{"compound": "Hf3Sn", "space_group": "Cmcm", "system": "no spin", "method": "r²SCAN", "mean atomic volume [A^3/atom]": 21.5}
{"compound": "scandium disilicide", "space_group": "Cmcm", "method": "r²SCAN", "mean atomic volume [A^3/atom]": 16.8, "lab value": "ScSi2 (P6/mmm): volume = 14.97 Å³/atom (diffraction)"}
{"compound": "Hf1 La2 Pd9", "space_group": "P4/mmm", "method": "r²SCAN", "mean atomic volume [A^3/atom]": 17.6}
{"compound": "SrCaYRuO6", "space_group": "Pc", "method": "r²SCAN", "mean atomic volume [A^3/atom]": 13.2}
{"compound": "As4 O12 Sn1", "space_group": "Pbcn", "method": "r²SCAN", "mean atomic volume [A^3/atom]": 16.2}
{"compound": "Re1 Sc2 Si2", "space_group": "P4/mbm", "method": "r²SCAN", "mean atomic volume [A^3/atom]": 16.5}
{"compound": "P2 Pd4 Sr1", "space_group": "P42/mnm", "method": "r²SCAN", "mean atomic volume [A^3/atom]": 16.8}
{"compound": "Sb4 Sc5 Te1", "space_group": "C2/m", "method": "r²SCAN+rVV10", "mean atomic volume [A^3/atom]": 25.1}
{"compound": "Sc3Al", "space_group": "P63/mmc", "method": "vdW-DF-cx", "mean atomic volume [A^3/atom]": 21.0}
{"compound": "Cr2 Mo1", "space_group": "Fd-3m", "method": "r²SCAN+rVV10", "mean atomic volume [A^3/atom]": 12.8}
{"compound": "O1 Ru1 Zr3", "space_group": "Pnma", "system": "non-spin-polarized", "method": "r²SCAN", "mean atomic volume [A^3/atom]": 16.8}
{"compound": "Pd2 Sn7 Sr3", "space_group": "Cmmm", "method": "r²SCAN", "mean atomic volume [A^3/atom]": 27.1}
{"compound": "C5 Hf6 O1", "space_group": "C2/m", "method": "r²SCAN", "mean atomic volume [A^3/atom]": 12.4}
{"compound": "Pd1 Ta2", "space_group": "Fmmm", "method": "r²SCAN", "mean atomic volume [A^3/atom]": 16.7}
{"compound": "Na2 Ni7 O14", "space_group": "P-1", "method": "r²SCAN+U", "mean atomic volume [A^3/atom]": 11.6}
{"compound": "NiAs-type magnesium sulfide", "method": "r²SCAN+rVV10", "mean atomic volume [A^3/atom]": 17.6, "lab value": "MgS (Fm-3m): volume = 17.61 Å³/atom (diffraction)"}